Computed values

Within HSE06, Hf2CrN in P-3m1, #164 is found to have a magnetic moment of 0.00 μB/atom.
When unstrained LaNbO4 (monoclinic fergusonite, C2/c) is measured, the band gap is 4.35 eV (powder, UV-vis diffuse reflectance). Within LDA, LaNbO4 (lanthanum orthoniobate) in P2/c, #13 (on the lattice of LuNbO4) is found to have a calculated band gap of 3.56 eV.
Sn2Pb3Si3 in Cmm2 (+1% biaxial strain in the (001) plane) was studied in r²SCAN, where its mean atomic volume equals 31.3 A^3/atom.
Al6AsPS4 in C2/m, #12 was studied in PBEsol, where its electronic DOS in a window of about ±0.4 eV centered on the Fermi energy equals 0.271 states/eV per atom, its modulus of rigidity (Hill average) equals 38.51 GPa, its isotropic Young's modulus in the Voigt–Reuss–Hill (VRH) scheme equals 100.6 GPa, its Poisson's ratio (Voigt–Reuss–Hill average) equals 0.306, its isotropic aggregate VP equals 6.496 km/s and its polycrystalline shear wave velocity equals 3.436 km/s.